Calculations on Ca2AlTaO6 in #225 with SevenNet-0+D3(BJ) (machine-learned potential) yield a cell volume per atom of 11.4 Å3/atom.
With HSE06, we obtain for Hf4Fe in #87 (pressure: 6 GPa) a cell volume per atom of 19.2 Å3/atom.
With GAM, we obtain for MoVC in #11 a cell volume per atom of 11.5 Å3/atom.
Calculations on ordered Hf0.25Zr0.75O2 in #1 with PBEsol yield a cell volume per atom of 11.6 Å3/atom.
With r2SCAN, we obtain for Ti2VMoN2 in #44 a cell volume per atom of 11.9 Å3/atom.
With r2SCAN, we obtain for Al4GeHfO10 in #38 a cell volume per atom of 10.4 Å3/atom.
Calculations on HfAuIn in #129 with PBEsol yield a cell volume per atom of 20.6 Å3/atom.
With GFN1-xTB (tight binding), we obtain for InAl3P3As in #25 a cell volume per atom of 22.6 Å3/atom.
With TM, we obtain for TaTi3 in #139 a cell volume per atom of 17.4 Å3/atom.
With r2SCAN+D3(BJ)-ATM, we obtain for MgZn4HgO6 in C2 a cell volume per atom of 10.4 Å3/atom.
Calculations on ScZnPO in #166 with LDA yield a cell volume per atom of 14.0 Å3/atom.
Calculations on Sr4Sn2Si3Ge in #8 with r2SCAN yield a cell volume per atom of 27.4 Å3/atom.
With HISS, we obtain for Ag2AuSbTe4 in #121 a cell volume per atom of 32.5 Å3/atom.
Calculations on KLi5H4At2 in #21 with optB88-vdW yield a cell volume per atom of 17.7 Å3/atom.
With r2SCAN-L, we obtain for TaNbAsP in #25 ((001) in-plane biaxial strain of -1%) a cell volume per atom of 16.6 Å3/atom.
As measured, Zr2Ni (I4/mcm) has a volume of 18.47 Å³/atom (diffraction). Calculations on C16 Zr2Ni with PBEsol yield a cell volume per atom of 17.7 Å3/atom.
Calculations on Fr3HBrCl in #12 with HSE06 yield a cell volume per atom of 45.0 Å3/atom.
Calculations on Ga4NAs2Sb in #82 with PBEsol yield a cell volume per atom of 20.5 Å3/atom.
Calculations on CdGa2Te2Se2 in C2 with r2SCAN yield a cell volume per atom of 29.4 Å3/atom.
Calculations on SrH2PbO2BrCl in #8 (uniaxial strain ε = +1% along [100]) with PBEsol yield a cell volume per atom of 18.2 Å3/atom.
Calculations on Sc3Ir2Zn in #123 with r2SCAN yield a cell volume per atom of 17.2 Å3/atom.
Calculations on NbIr2 in #139 with PET-OMat-S (machine-learned potential) yield a cell volume per atom of 16.1 Å3/atom.
Calculations on LaRh3Al2 in P6/mmm with r2SCAN yield a cell volume per atom of 17.4 Å3/atom.
Calculations on ordered Mg0.5Cd0.5S in #6 with BLYP yield a cell volume per atom of 28.4 Å3/atom.